DFT results

LDA run on fcc nickel, +1.5% isotropic strain within the (111) plane finished: density of states N(E) averaged over approximately EF ± 0.2 eV = 1.711 states/eV per atom, Fermi-surface average of vF = 2.814 10⁵ m/s, spin polarisation near the Fermi level = -79.79 %, maximum atom-resolved spin moment = 0.646 μB; vs experiment: unstrained Ni (Fm-3m): ordered moment 0.6 μB (for Ni, reduced to saturation at 0 K)
PBE+SOC run on titanium ditelluride, 2D sheet finished: density of states N(E) averaged over approximately EF ± 0.2 eV = 0.503 states/eV per atom
PBEsol run on gamma-TiCu (P4/nmm), +1.5% isotropic strain within the (001) plane finished: density of states N(E) averaged over approximately EF ± 0.2 eV = 0.606 states/eV per atom, Fermi-surface average of vF = 3.792 10⁵ m/s, energy difference ΔE with respect to the unstrained lattice = 2.729 meV atom⁻¹, average of the two in-plane principal stresses (tension taken as positive) = 2.714 GPa
revTPSS run on FeCo₃ (Cmmm), -1.2% isotropic strain within the (001) plane finished: density of states N(E) averaged over approximately EF ± 0.2 eV = 0.889 states/eV per atom, Fermi-surface average of vF = 3.343 10⁵ m/s, spin polarisation near the Fermi level = -64.71 %, maximum atom-resolved spin moment = 2.484 μB
PBE run on Fe₃SnGe (R3m), (0001)-plane biaxial strain: -2.25%, cell clamped out of plane finished: density of states N(E) averaged over approximately EF ± 0.2 eV = 0.630 states/eV per atom, spin polarisation near the Fermi level = 7.40 %, maximum atom-resolved spin moment = 2.046 μB, energy difference ΔE with respect to the unstrained lattice = 17.25 meV atom⁻¹, average of the two in-plane principal stresses (tension taken as positive) = -8.464 GPa
PBE run on Ag₃Cu₃Sn₂ (R3m) finished: density of states N(E) averaged over approximately EF ± 0.2 eV = 0.232 states/eV per atom
PBEsol run on B₄N₂AsP (P1), +1% axial strain in the [001] direction finished: density of states N(E) averaged over approximately EF ± 0.2 eV = 0.147 states/eV per atom, energy difference ΔE with respect to the unstrained lattice = 0.692 meV atom⁻¹, σ (uniaxial, tension positive) = 1.990 GPa
rev-vdW-DF2 run on Pd₃Bi₂AlI₂ (I-4m2), under 4.5 GPa finished: density of states N(E) averaged over approximately EF ± 0.2 eV = 0.330 states/eV per atom
PBE run on PtCo₃Si₄ (Amm2), +1% isotropic strain within the (010) plane finished: density of states N(E) averaged over approximately EF ± 0.2 eV = 0.464 states/eV per atom, spin polarisation near the Fermi level = -32.08 %, maximum atom-resolved spin moment = 0.588 μB
GFN1-xTB (tight binding) run on WNbS₂Se₂ (P3m1), +1.5% isotropic strain within the (0001) plane finished: density of states N(E) averaged over approximately EF ± 0.2 eV = 0.795 states/eV per atom, energy difference ΔE with respect to the unstrained lattice = 4.220 meV atom⁻¹, average of the two in-plane principal stresses (tension taken as positive) = 2.396 GPa
PBEsol run on AuGa₂ (Fm-3m) finished: density of states N(E) averaged over approximately EF ± 0.2 eV = 0.307 states/eV per atom, Fermi-surface average of vF = 11.19 10⁵ m/s, Tm = 693.1 K; vs experiment: melting point 764 K
LDA run on WZrN₂ (P6₃/mmc) finished: density of states N(E) averaged over approximately EF ± 0.2 eV = 0.478 states/eV per atom
r2SCAN+rVV10 run on AgAu2Sn (Pmm2), +3.6% uniaxial strain along [010] finished: density of states N(E) averaged over approximately EF ± 0.2 eV = 0.272 states/eV per atom
PBEsol run on La₃Al (Pm-3m) finished: density of states N(E) averaged over approximately EF ± 0.2 eV = 1.278 states/eV per atom, Fermi-surface average of vF = 3.378 10⁵ m/s
LDA run on NbMo2 (P-3m1) finished: density of states N(E) averaged over approximately EF ± 0.2 eV = 0.558 states/eV per atom
PBEsol run on molybdenum (Im-3m) finished: density of states N(E) averaged over approximately EF ± 0.2 eV = 0.620 states/eV per atom, Fermi-surface average of vF = 8.052 10⁵ m/s, G_Hill = 124.7 GPa, Hill-averaged Young's modulus = 325.8 GPa, elastic tensor component C11 = 492.4 GPa, elastic tensor component C12 = 174.2 GPa; vs experiment: shear modulus 122 GPa (298 K), Young's modulus 343 GPa (single crystal or bulk), C11 463.7 GPa (single crystal, 273 K), C12 163 GPa (body-centered cubic, quoted earlier experiment)
PBE+D4 run on NaCl-type lanthanum bismuthide finished: density of states N(E) averaged over approximately EF ± 0.2 eV = 0.157 states/eV per atom, Fermi-surface average of vF = 6.326 10⁵ m/s, G_Hill = 29.21 GPa, Hill-averaged Young's modulus = 73.95 GPa, elastic tensor component C11 = 134.9 GPa, elastic tensor component C12 = 11.54 GPa
LDA run on MoZr₂VN₄ (P4mm), in the HfZr₂VN₄ lattice finished: density of states N(E) averaged over approximately EF ± 0.2 eV = 0.700 states/eV per atom, spin polarisation near the Fermi level = 16.66 %, maximum atom-resolved spin moment = 1.091 μB
LDA run on Ta₂NbN₃ (Cm) finished: density of states N(E) averaged over approximately EF ± 0.2 eV = 0.057 states/eV per atom
r2SCAN run on NiAs-type PtSn, -1% axial strain in the [0001] direction finished: density of states N(E) averaged over approximately EF ± 0.2 eV = 0.347 states/eV per atom, Fermi-surface average of vF = 10.61 10⁵ m/s, energy difference ΔE with respect to the unstrained lattice = 1.808 meV atom⁻¹, σ (uniaxial, tension positive) = -2.701 GPa
LAK run on Zr₃Se₄Te₂ (P3m1) finished: density of states N(E) averaged over approximately EF ± 0.2 eV = 0.106 states/eV per atom
revPBE run on Cd₂SSe (R-3m) (remark: doubtful) finished: density of states N(E) averaged over approximately EF ± 0.2 eV = 0.090 states/eV per atom
LDA run on indium bismuthide (F-43m), -0.8% isotropic strain within the (110) plane (remark: doubtful) finished: density of states N(E) averaged over approximately EF ± 0.2 eV = 0.138 states/eV per atom
r2SCAN run on Pb₃Si₅ (C222) finished: density of states N(E) averaged over approximately EF ± 0.2 eV = 0.436 states/eV per atom